Computed values

Al₄BiSe₅ in #38 | HSE06 | computed electronic band gap 1.8 eV
B₂BeF₈ in #122 | DD-r²SCANH | computed electronic band gap 16.3 eV
CoO₆PoSr₂ in #14 | r²SCAN+U | computed electronic band gap 0.6 eV
orthorhombic MgN₂Si | PBE | computed electronic band gap 4.0 eV [experiment: band gap = 5.6 eV (wurtzite-type superstructure, orthorhombic, powder, X-ray absorption and emission spectroscopy)]
Na₃OPS₃ in #36 | HSE06 | computed electronic band gap 4.1 eV
La2Si2O7 in C2/m | HSE06 | computed electronic band gap 6.2 eV
Au₃K₃P₂ in #166 | HSE06 | computed electronic band gap 1.6 eV
BiNbO₆Ra₂ in #8 | HSE06 | computed electronic band gap 3.1 eV